First-principles data

| Compound | Space group | System | Method | Remark | Computed bandgap [eV] | expt. |
|---|---|---|---|---|---|---|
| tantalum pentachloride | C2/m, No. 12 | - | HSEsol | - | 4.07 | - |
| Sm₂Mn₃Sb₄S₁₂ | C2/m, No. 12 | structure relaxed at the r²SCAN level | HISS | 4f levels left out | 1.98 | optical gap = 1.5 eV |
| thulium cadmium sulfide (Tm₂CdS₄) | Fd3̄m, No. 227 | - | HSE06 | 4f levels left out | 2.14 | optical gap = 2.4 eV (spinel, approximate, optical absorption) |
| chalcopyrite silver aluminum sulfide | - | structure relaxed at the r²SCAN level | HSE06 | - | 3.15 | band gap = 3.13 eV (single crystal, room-temperature gap) |
| cadmium telluromolybdate | P4̄2₁m, No. 113 | based on the r²SCAN-rVV10 crystal structure | PBEsol with ACBN0's U's | - | 3.31 | band gap = 3.59 eV (tetragonal) |
| Ba₂Cu₃O₄Cl₂ | I4/mmm, No. 139 | - | r2SCAN+rVV10 | - | 0.00 | - |
| delafossite AgInO2 | R-3m | on the r2SCAN structure | G0W0 from r2SCAN | - | 1.84 | band gap = 1.92 eV (α, delafossite) |
| ferberite (FeWO4) | P2/c | on the r2SCAN+U structure | HISS | - | 3.34 | - |